Task: estimate the PBE result for the (11-20) surface of ordered InP0.5As0.5 (space group R-3m) (3.9 Å thick layer) (remark: doubtful: it includes the strain energy of another functional's geometry).
Answer: surface energy 0.39 J/m2

Q: What does PBE give for the (010) surface of ScGaAlN3 (space group Imm2) (6.6 Å thick layer)?
A: The mean distance to the nearest neighbour is 2.088 Å, the distance between the film's outermost nuclei is 4.448 Å and the shortest distance between two atoms is 2.042 Å.

Task: estimate the PBEsol result for the neutral point defect V_C in Ca2Y2CAs2 (space group P-6m2) (cell size N_atoms = 28).
Answer: density of states within about 0.4 eV of the Fermi level 0.321 states/eV per atom

Task: estimate the optB88-vdW result for the point defect I_Se in ruthenium diselenide (space group Pnnm) (6.25% I-doped) (remark: doubtful: the moment doesn't fit the electron count, so bands are partly filled on this k-mesh).
Answer: net spin moment of the cell 0.708 μB and largest spin moment on one atom 0.158 μB

Q: What does PBE give for the (110) surface of Rh2CdSn (space group Fm-3m) (9.0 Å thick layer) (remark: doubtful: it includes the strain energy of another functional's geometry)?
A: The surface energy is 0.85 J/m2.

Q: What does PBE give for the (010) surface of Ti3CN2 (space group C2/c) (4.5 Å thick layer) (remark: doubtful: it includes the strain energy of another functional's geometry)?
A: The surface energy is 3.48 J/m2.

Task: estimate the PBE0@PBE result for the (110) surface of ordered In0.5Ga0.5P (space group Pmn21) (7.1 Å thick layer).
Answer: electron affinity 2.88 eV

Task: estimate the r2SCAN result for the point defect Ge_Si (next to 2 Hf, 6 Si, 1 Ti and 3 W) in TiW2HfSi4 (space group Pmm2) (12.5% Ge-doped) (remark: doubtful: the cells may differ in a second way, such as a distortion that only some of them made, so their differences needn't come from the stated change).
Answer: lattice constant a 3.038 Å, lattice constant b 7.844 Å, lattice constant c 5.254 Å, mean distance from the doped site to its 12 nearest neighbours 2.865 Å and change in volume per atom 0.786 %

Q: What does PBEsol give for the neutral point defect Cd_Na in Na2CdSn (space group P63/mmc) (32-atom supercell, elemental reference states) (remark: doubtful)?
A: The defect formation energy is 0.89 eV.

Measurements on MoSSe (P3m1) find an optical gap of 1.68 eV (film, 1 layer, photoluminescence).
Task: estimate the r2SCAN+rVV10 result for Bi substituting for Mo (next to 6 S) in MoSSe (space group P-6m2) (1 in 8).
Answer: theoretical widest gap near the Fermi level 0.387 eV and theoretical gap between filled and empty levels 0.000 eV

Q: What does PBE give for the (10-10) surface of Fe2Ni (space group P-3m1) (10.5 Å thick layer)?
A: The mean distance to the nearest neighbour is 2.400 Å, the distance between the film's outermost nuclei is 9.067 Å and the shortest distance between two atoms is 2.323 Å.

Q: What does r2SCAN+rVV10 give for antimony oxybromide (space group P4/nmm)?
A: The theoretical smallest direct gap is 2.281 eV.

Q: What does PBEsol give for the (100) surface of In2O3 (space group C2/m) (5.8 Å film)?
A: The mean distance to the nearest neighbour is 2.091 Å, the distance between the film's outermost nuclei is 4.295 Å and the shortest distance between two atoms is 2.037 Å.

Task: estimate the AM05 result for the (100) surface of PtNiGeSi (space group P21) (4.9 Å thick layer).
Answer: work function 4.65 eV

Q: What does PBE give for the (11-20) surface of CoCu (space group P-6m2) (8.6 Å thick layer)?
A: The work function is 4.15 eV.

Q: What does r2SCAN give for the point defect As_S in WMo3STe7 (space group Pm) (on 1 of 4 sublattice sites) (remark: doubtful: it includes the strain energy of another functional's geometry)?
A: The substitution energy is 1.44 eV.